crystal  symmetry  functional  result  observed
Ni2SnO5  C2/c  r2SCAN+U+rVV10  largest atomic moment 1.16 μB; magnetisation 0.28 T; size of the spin polarisation at Fermi level 100 %; lead of parallel spins over the best other order 20 meV per magnetic atom  -
Au2 Bi1 Si3  P63/mmc  DFT-r2SCAN  density 9.20 g/cm³; energy above competing phases 290 meV/atom; cohesive energy 3.57 eV/atom; states at Fermi level 0.33 per eV per atom  -
4H-silicon carbide  -  DFT-HSE06  calculated least direct gap 4.37 eV  SiC (cubic, F-43m): smallest direct gap = 6.0 eV (300 K)
infinite-layer SrFeO2  P4/mmm  r2SCAN+U  largest atomic moment 3.38 μB; magnetisation 0.00 T; lead of parallel spins over the best other order -130 meV per magnetic atom  ordered moment = 3.6 μB (for Fe, 10 K, neutron powder diffraction)
Ag6 Mn1 O2  P-3m1  r2SCAN+rVV10  magnetic moment 0.00 μB per atom  -
Cu6 In1  P4/mmm  DFT-r2SCAN  formation energy 0.01 eV per atom  -
InVMo2Se6  P3m1  DFT-r2SCAN  volume 22.2 Å³ per atom  -
Ag1 Ge1 Te2  C2/m  r2SCAN+rVV10  formation energy -0.08 eV per atom  -